CdTiPAs [R3m], +1% biaxial strain in the (0001) plane
functional: DFT (PBEsol)
unit cell dimension a: 4.239 angstrom
c: 18.64 angstrom
mass density: 4.572 g cm⁻³
mean distance to the closest neighbouring atom: 2.395 angstrom
min. As–1NN distance: 2.517 angstrom
maximum first-shell bond length around arsenic: 2.724 angstrom

Cs4CdPb3Br12 (cesium cadmium lead bromide) [Im-3m, no. 229]
functional: DFT (r2SCAN)
unit cell dimension a: 11.68 angstrom
mass density: 4.637 g cm⁻³
mean distance to the closest neighbouring atom: 3.122 angstrom
min. Cs–1NN distance: 4.129 angstrom
maximum first-shell bond length around cesium: 4.131 angstrom

Nb2O5 (niobium oxide) [I4/mmm, no. 139], P = 1.5 GPa
functional: DFT (PBE)
unit cell dimension a: 5.257 angstrom
c: 9.577 angstrom
mass density: 3.336 g cm⁻³
mean distance to the closest neighbouring atom: 1.910 angstrom
mean distance d_avg of the 5 nearest atoms from the Nb site: 1.919 angstrom
experiment: Nb2O5 (monoclinic) at ambient pressure: density = 4.6 g/cm³

Zn6S4SeTe [P3m1]
functional: DFT (PBEsol)
unit cell dimension a: 3.901 angstrom
c: 19.18 angstrom
mass density: 4.777 g cm⁻³
mean distance to the closest neighbouring atom: 2.350 angstrom

AlB2-type HfB2, -0.8% [0001] uniaxial strain
functional: DFT (r2SCAN)
unit cell dimension a: 3.139 angstrom
c: 3.450 angstrom
mass density: 11.29 g cm⁻³
mean distance to the closest neighbouring atom: 2.042 angstrom
min. Hf–1NN distance: 2.502 angstrom
maximum first-shell bond length around hafnium: 2.502 angstrom
experiment: unstrained HfB2 (AlB2 type, P6/mmm): density = 11.2 g/cm³ (X-ray density); unstrained HfB2 (C32, P6/mmm): a = 3.142, c = 3.475 Å (B-rich)

SnSiC2 [P6_3mc, no. 186], (0001) plane strained biaxially by -1.6%
functional: DFT (PBE)
unit cell dimension a: 3.288 angstrom
c: 11.10 angstrom
mass density: 5.461 g cm⁻³
mean distance to the closest neighbouring atom: 1.952 angstrom
min. Si–1NN distance: 1.863 angstrom
maximum first-shell bond length around silicon: 1.986 angstrom

Fe [I4/mmm, no. 139]
functional: DFT (PBE)
unit cell dimension a: 2.422 angstrom
c: 3.700 angstrom
mass density: 8.545 g cm⁻³
mean distance to the closest neighbouring atom: 2.422 angstrom
experiment: Fe (cubic): density = 7874 kg/m³ (298 K)

ZrWC2 (zirconium tungsten carbide) [P-6m2, no. 187]
functional: DFT (PBE)
unit cell dimension a: 3.124 angstrom
c: 5.438 angstrom
mass density: 10.80 g cm⁻³
mean distance to the closest neighbouring atom: 2.227 angstrom

HfNb2N3 [P-3m1], at 2.5 GPa
functional: DFT (r2SCAN)
unit cell dimension a: 3.130 angstrom
c: 7.705 angstrom
mass density: 10.32 g cm⁻³
mean distance to the closest neighbouring atom: 2.208 angstrom
min. Nb–1NN distance: 2.209 angstrom
maximum first-shell bond length around niobium: 2.235 angstrom

Cu2ScAlO4 (copper scandium aluminum oxide) [P-3m1, no. 164]
functional: DFT (PBE)
unit cell dimension a: 3.063 angstrom
c: 11.47 angstrom
mass density: 4.687 g cm⁻³
mean distance to the closest neighbouring atom: 1.900 angstrom

Er2CuAl3 [R-3m], +0.8% uniaxial strain along [0001]
functional: DFT-LDA
unit cell dimension a: 5.409 angstrom
c: 12.78 angstrom
mass density: 7.369 g cm⁻³
mean distance to the closest neighbouring atom: 2.798 angstrom
min. Cu–1NN distance: 2.641 angstrom
maximum first-shell bond length around copper: 2.641 angstrom

Ti3Se2Te4 [P3m1, no. 156], +4.5% [11-20] uniaxial strain
functional: PBE+D3(BJ)
unit cell dimension a: 3.636 angstrom
c: 18.54 angstrom
mass density: 6.188 g cm⁻³
mean distance to the closest neighbouring atom: 2.646 angstrom
min. Te–1NN distance: 2.725 angstrom
maximum first-shell bond length around tellurium: 2.800 angstrom

hcp Ag
functional: DFT (PBEsol)
unit cell dimension a: 2.866 angstrom
c: 4.698 angstrom
mass density: 10.72 g cm⁻³
mean distance to the closest neighbouring atom: 2.866 angstrom
experiment: a = 2.93, c = 4.79 Å (diffraction); Ag (phase not stated): density = 10.5 g/cm³ (293 K, cubic)

W2Mo2S3Se5 [Pm, no. 6], (001) plane strained biaxially by -1.2%
functional: PBE+D3(BJ)
unit cell dimension a: 5.522 angstrom
lattice parameter b: 3.192 angstrom
c: 12.62 angstrom
mass density: 7.840 g cm⁻³
mean distance to the closest neighbouring atom: 2.448 angstrom
min. W–1NN distance: 2.392 angstrom

Sr2TiNbO6 (strontium titanium niobium oxide) [P4/mmm, no. 123]
functional: DFT (PBE)
unit cell dimension a: 4.007 angstrom
c: 8.007 angstrom
mass density: 5.322 g cm⁻³
mean distance to the closest neighbouring atom: 2.149 angstrom

tetragonal PbTiO3
functional: DFT (PBEsol)
unit cell dimension a: 3.862 angstrom
mass density: 7.925 g cm⁻³
mean distance to the closest neighbouring atom: 1.991 angstrom
maximum first-shell bond length around titanium: 1.967 angstrom
experiment: a = 3.902, c = 4.143 Å (tetragonal perovskite), density = 8.014 g/cm³ (perovskite, from unit-cell volume)

Fe2Nb2O7 (iron niobium oxide) [Ima2, no. 46]
functional: PBE+U
unit cell dimension a: 7.259 angstrom
lattice parameter b: 11.06 angstrom
c: 7.614 angstrom

Na4SrCS [P-6m2, no. 187]
functional: DFT (PBEsol)
unit cell dimension a: 4.707 angstrom
c: 8.477 angstrom
mass density: 2.283 g cm⁻³
mean distance to the closest neighbouring atom: 2.703 angstrom

Mn6InGaC2 [P4/mmm], +1.5% biaxial strain in the (001) plane
functional: DFT (PBE)
unit cell dimension a: 3.919 angstrom
c: 7.769 angstrom
mass density: 7.491 g cm⁻³
mean distance to the closest neighbouring atom: 2.102 angstrom
min. Mn–1NN distance: 1.927 angstrom
maximum first-shell bond length around manganese: 1.964 angstrom

Sm2PrNi20P6 (samarium praseodymium nickel phosphide) [Fm-3m, no. 225]
functional: DFT (PBE)
unit cell dimension a: 11.38 angstrom

W-Mo-Pt-Al compound WMoPt3Al7 [P312, no. 149], (11-20) plane strained biaxially by -3%
functional: DFT (r2SCAN)
unit cell dimension a: 4.875 angstrom
c: 8.236 angstrom
mass density: 10.01 g cm⁻³
mean distance to the closest neighbouring atom: 2.621 angstrom
min. Al–1NN distance: 2.608 angstrom
maximum first-shell bond length around aluminum: 2.990 angstrom

NaSr2LaTi4O12 [P-42m, no. 111]
functional: DFT (PBE)
unit cell dimension a: 5.520 angstrom
c: 7.890 angstrom
mass density: 4.977 g cm⁻³
mean distance to the closest neighbouring atom: 2.092 angstrom
min. La–1NN distance: 2.528 angstrom
maximum first-shell bond length around lanthanum: 2.936 angstrom

InGaP2 (indium gallium phosphide) [P3m1, no. 156], -1% [0001] uniaxial strain
functional: DFT (PBEsol)
unit cell dimension a: 3.993 angstrom
c: 6.523 angstrom
mass density: 4.544 g cm⁻³
mean distance to the closest neighbouring atom: 2.398 angstrom
min. In–1NN distance: 2.487 angstrom
maximum first-shell bond length around indium: 2.529 angstrom

delta2-MoN, -1% [1-100] uniaxial strain
functional: DFT (PBE)
unit cell dimension a: 2.839 angstrom
c: 5.691 angstrom
mass density: 9.136 g cm⁻³
mean distance to the closest neighbouring atom: 2.172 angstrom
min. Mo–1NN distance: 2.172 angstrom
maximum first-shell bond length around molybdenum: 2.175 angstrom
experiment: unstrained MoN (hexagonal): density = 9.18 g/cm³ (theoretical density)

Al2NP [R3m, no. 160]
functional: DFT (PBEsol)
unit cell dimension a: 3.446 angstrom
c: 17.43 angstrom
mass density: 2.749 g cm⁻³
mean distance to the closest neighbouring atom: 2.027 angstrom

Mn2Sb2Sn4O13 [Imm2, no. 44]
functional: PBE+U
unit cell dimension a: 7.341 angstrom
lattice parameter b: 7.385 angstrom
c: 10.29 angstrom

orthorhombic GeSe, (100) plane strained biaxially by -1.6%
functional: rev-vdW-DF2
unit cell dimension a: 11.06 angstrom
lattice parameter b: 3.829 angstrom
c: 4.311 angstrom
mass density: 5.513 g cm⁻³
mean distance to the closest neighbouring atom: 2.592 angstrom
min. Se–1NN distance: 2.592 angstrom
experiment: GeSe (Pnma): a = 10.79, b = 3.82, c = 4.38 Å (diffraction, on the paper's own axes); unstrained GeSe (orthorhombic, Pnma): density = 5.52 g/cm³

NiTa2O6 (nickel tantalum oxide) [P-1, no. 2], (001) plane strained biaxially by -1%
functional: DFT (PBEsol)
unit cell dimension a: 4.929 angstrom
lattice parameter b: 7.308 angstrom
c: 9.238 angstrom
mass density: 7.935 g cm⁻³
mean distance to the closest neighbouring atom: 1.846 angstrom
min. Ta–1NN distance: 1.771 angstrom

Co2Ni3Si10 (cobalt nickel silicide) [Immm, no. 71]
functional: DFT (PBE)
unit cell dimension a: 3.814 angstrom
lattice parameter b: 5.383 angstrom
c: 19.05 angstrom
mass density: 4.881 g cm⁻³
mean distance to the closest neighbouring atom: 2.319 angstrom
min. Ni–1NN distance: 2.336 angstrom

O3-NaRhO2 [R-3m, no. 166], (0001) plane strained biaxially by +3%
functional: DFT (PBEsol)
unit cell dimension a: 3.216 angstrom
c: 14.84 angstrom
mass density: 5.919 g cm⁻³
mean distance to the closest neighbouring atom: 2.163 angstrom
min. Na–1NN distance: 2.407 angstrom
maximum first-shell bond length around sodium: 2.407 angstrom
experiment: unstrained NaRhO2 (R-3m): a = 3.097, c = 15.527 Å (diffraction)

LaFeO3 (lanthanum iron oxide) [Pm-3m, no. 221]
functional: DFT (PBEsol)
unit cell dimension a: 3.807 angstrom
mass density: 7.303 g cm⁻³
mean distance to the closest neighbouring atom: 2.061 angstrom
experiment: LaFeO3 (orthorhombic perovskite, Pbnm setting, Pnma): density = 6.656 g/cm³ (X-ray density)

half-Heusler LiZnP
functional: DFT (PBE)
unit cell dimension a: 5.749 angstrom
mass density: 3.610 g cm⁻³
mean distance to the closest neighbouring atom: 2.490 angstrom
experiment: a = 5.76 Å